Calculations on Heusler Mn2VAl (Fm-3m) with AM05 yield a net moment of 0.49 μB per atom. In the lab, Mn2VAl (Fm-3m) shows a saturation moment per atom of 0.485 μB (L21, 5 K).
Calculations on Yb2CdS4 (Fd-3m) with vdW-DF2 (remark: in its own antiferromagnetic order) yield a net moment of 0.00 μB per atom.
Calculations on rock-salt MnO (Fm-3m) with r2SCAN0 (remark: in its own antiferromagnetic order) yield a net moment of 0.00 μB per atom.
Calculations on spinel NiCr2O4 (Fd-3m) with rVV10 yield a net moment of 0.14 μB per atom. In experiments on it, the saturation moment per atom is 0.0457 μB (spinel).
With r2SCAN+D3, we obtain for rutile-type OsO2 a net moment of 0.00 μB per atom.
With r2SCAN0, we obtain for TiNi austenite a net moment of 1.00 μB per atom.
With revPBE, we obtain for kagome Fe3Sn2 a net moment of 1.25 μB per atom. When Fe3Sn2 (R-3m) is measured, the net moment is 1.18 μB/atom (roughly, at 5 K).
With SCAN, we obtain for chalcopyrite MnGeAs2 (remark: in its own antiferromagnetic order) a net moment of 0.00 μB per atom.